First-principles data

Task: estimate the PET-OMat-S (machine-learned potential) result for spinel ZnIn₂O₄.
Answer: minimum optical phonon frequency ω_min at the Γ point (imaginary modes negative) 75.71 cm-1

Measurements on unstrained BaSnO3 (cubic perovskite, Pm-3m) find a smallest direct gap of 3.1 eV (single crystal, optical transmission).
Task: estimate the GGA-PBEsol result for cubic BaSnO₃ (-2.4% (110) biaxial strain).
Answer: calculated smallest direct gap 1.459 eV

Task: estimate the MACE-MPA-0 (machine-learned potential) result for ordered Ga₁.₅Al₀.₅O₃ [Cm] (+1% (100) biaxial strain).
Answer: E_strain 1.539 meV per atom and mean in-plane normal stress in the tension-positive convention 2.323 GPa

Q: What does r²SCAN give for a free-standing 2D crystal of ordered Hf₀.₇₅Zr₀.₂₅SeTe (biaxial in-plane strain ε = +3%) (remark: doubtful)?
A: The VBM depth below vacuum is 5.20 eV.

Q: What does GGA-PBE give for ZrW₂MoN₄ [P2/m] (uniaxial strain ∥ [100]: +0.8%)?
A: The calculated band-gap energy is 0.00 eV.

Task: estimate the PBE+U result for SrCuVF7 [C2].
Answer: net spin moment 0.10 μB per atom

Q: What does GGA-PBEsol give for PbGe₂WO₈ [Cmm2] (in the SnGe₂WO₈ lattice)?
A: The average nearest-neighbor distance is 1.926 Å and the ⟨d⟩ from the Pb site to its 6 NNs is 2.185 Å.

Task: estimate the PBE+U result for EuNiAs [P6₃/mmc].
Answer: lattice parameter a 4.072 Å and length of lattice vector c 17.75 Å

Task: estimate the HSE06@PBE result for GaBN₂ [R3m] (10 GPa).
Answer: calculated smallest direct gap 5.024 eV

Experiment gives SiC (P63mc) at ambient pressure a volume of 10.34 Å³/atom (diffraction).
Task: estimate the CHGNet 0.3.0 (machine-learned potential) result for wurtzite SiC (10 GPa).
Answer: mean atomic volume 10.1 Å^3/atom

Q: What does r²SCAN give for NbMoGe₂Si₂ [F222]?
A: The lattice parameter a is 4.786 Å, the unit-cell parameter b is 8.629 Å, the length of lattice vector c is 8.673 Å, the calculated density is 7.237 g cm⁻³, the average nearest-neighbor distance is 2.558 Å and the minimum first-shell distance around Si is 2.535 Å.

Task: estimate the GGA-PBE result for Ba₂MnIr₄Ge₄ [Cmcm].
Answer: calculated k-mesh bandgap (can be wider than the actual bandgap, values under 0.1 eV given as 0) 0.00 eV